Within PBE+D3, Al2AsP (11-20) (R3m) (7.9-Å-thick slab) (remark: doubtful: it includes the strain energy of another functional's geometry) is found to have a surface energy of 0.98 J/m².
B substituting for Si (site 1 of 3) in Ge5Si3 (R3m) (1 out of 12) was studied in DFT (r2SCAN) (remark: doubtful: it includes the strain energy of another functional's geometry), where its substitution energy equals 1.07 eV.
Al2LaO6Y (I-42m) was studied in vdW-DF-cx (remark: doubtful: it includes the strain energy of another functional's geometry), where its formation energy equals -3.58 eV per atom.
hexagonal diamond Sn (P63/mmc) was studied in vdW-DF-C09, where its volume equals 35.6 Å³ per atom. When Sn (I41/amd) is measured, the volume is 27.06 Å³/atom (298 K, diffraction).
Within DFT (PBEsol), cubic magnesium germanide (111) (7.3-Å-thick slab) is found to have a mean distance to the nearest neighbour of 2.719 Å, a distance between the film's outermost nuclei of 5.144 Å and a shortest distance between two atoms of 2.680 Å.
GeMoSi5W2 (010) (Cm) (4.6-Å-thick slab) was studied in DFT (PBEsol), where its work function equals 4.68 eV.
Within PBE0@PBE, Be2SeTe (P-4m2) is found to have a theoretical band gap of 3.20 eV.
Within MACE-MPA-0 (machine-learned potential), HfSi4Ti (Amm2) is found to have a formation energy of -0.57 eV per atom.
Within DFT (PBE), a neutral Zn vacancy in ZnCo2S4 (Fd-3m) (28-atom cell, from the pure elements) is found to have a formation energy of 2.07 eV.
The (11-20) surface of BiSb (R3m) (11.2 Å film) was studied in HSE06@PBE (remark: doubtful: the step to a band edge, which was taken from another method's bands, may not hold here), where its ionization energy equals 4.43 eV.
A nanosheet of MoO10SiV2 (P-4) (2L) was studied in PBE+D3(BJ), where its mean distance to the nearest neighbour equals 1.676 Å, its height between the outermost atoms equals 10.56 Å and its mean spacing of the layers equals 4.577 Å.
The (11-20) surface of Al2NP (P3m1) (5.2 Å film) was studied in PBE+D3 (remark: doubtful: it includes the strain energy of another functional's geometry), where its surface energy equals 0.90 J/m².
corundum vanadium trioxide (R-3c) was studied in DFT (PBE), where its largest spin moment on one atom equals 1.236 μB. As measured, it has an ordered moment of 1.2 μB (for V).
Within DFT (PBE), neutral Li at an interstitial site in wurtzite zinc(II) sulfide (P6_3mc) (36 atoms/cell) (remark: doubtful) is found to have a net spin moment of the cell of 0.069 μB and a largest spin moment on one atom of 0.002 μB.
C2CrTi (11-20) (R-3m) (5.9-Å-thick slab) was studied in DFT (PBE) (remark: doubtful), where its density of states within about 0.2 eV of the Fermi level equals 0.574 states/eV per atom.
Within DFT (PBE), InY2 (10-10) (P6_3/mmc) (4.6-Å-thick slab) is found to have a work function of 2.67 eV.
The (11-20) surface of SnGe2SeTe2 (P3m1) (6.3 Å film) was studied in LAK, where its theoretical band gap equals 0.84 eV.
Within SevenNet-l3i5 (machine-learned potential), Hf3ZrNi7Ge6 (R-3m) is found to have a volume of 14.2 Å³ per atom.
Within DFT (PBEsol), the (10-10) surface of wurtzite CdTe (P63mc) (15.9 Å film) is found to have an ionization energy of 5.27 eV. In the lab, CdTe (F-43m) shows an ionisation energy of 5.8 eV.
Within DFT (r2SCAN), potassium yttrium tetrafluoride (KYF4) (R-3m) is found to have a theoretical band gap of 8.03 eV.
A nanosheet of Al3GaN4 was studied in DFT (PBEsol), where its electron affinity equals 2.54 eV.
Within AM05, neutral Pd on the Li site in Heusler GaLiPd2 (32-atom simulation cell, with respect to the elemental phases) (remark: doubtful: it includes the strain energy of another functional's geometry) is found to have a formation energy of 0.79 eV.
Within DFT (PBEsol), the (11-20) surface of HgZnS2 (P3m1) (7.9 Å film) is found to have a surface energy of 0.25 J/m².
A neutral missing N atom (next to 3 Ge and 1 Si) in Ge3N8Si3 (R-3m) (28-atom simulation cell, with respect to the elemental phases) was studied in DFT (PBEsol), where its formation energy equals 3.62 eV.
Within DFT-LDA, nickel monoaluminide (NiAl) (Cmmm) (ε_biaxial = +1.6%, strain plane (110)) is found to have a density of states within about 0.4 eV of the Fermi level of 0.424 states/eV per atom.
Within PBE+D3(BJ), a sheet of ScSbSeTe2 (R3m) (1 layer) is found to have a cleavage energy of 0.60 J/m².
The (100) surface of Li2AgAlN2 (Pmn21) (9.7 Å film) was studied in DFT (PBE) (remark: doubtful: the cells may differ in a second way, such as a distortion that only some of them made, so their differences needn't come from the stated change), where its electron affinity equals 1.88 eV.
MoTa (100) (Cmmm) (9.7-Å-thick slab) was studied in DFT (PBE), where its mean distance to the nearest neighbour equals 2.698 Å, its distance between the film's outermost nuclei equals 7.941 Å and its shortest distance between two atoms equals 2.641 Å.
BrCl5K6 (110) (P2/m) (3.9-Å-thick slab) was studied in PBE+D3, where its electron affinity equals 1.77 eV.
The (110) surface plane of indium bismuthide (InBi) (F-43m) (4.8-Å-thick slab) was studied in DFT (PBEsol), where its electron affinity equals 3.69 eV.
Within DFT (PBE), D03 TaW3 (remark: doubtful: it includes the strain energy of another functional's geometry) is found to have a formation energy of -0.08 eV per atom.
AlCu (110) (P4/mmm) (10.3-Å-thick slab) was studied in DFT (r2SCAN) (remark: doubtful: it includes the strain energy of another functional's geometry), where its surface energy equals 1.31 J/m².